{"compound": "CdI2-type titanium ditelluride", "method": "DFT-LDA", "average volume per atom [A^3/atom]": 25, "experiment": "volume = 26.76 Å³/atom (diffraction)"}
{"compound": "K5CuSe3", "space_group": "P-62m", "system": "-1.5% biaxial strain in the (0001) plane", "method": "PET-OMat-S (machine-learned potential)", "average volume per atom [A^3/atom]": 35}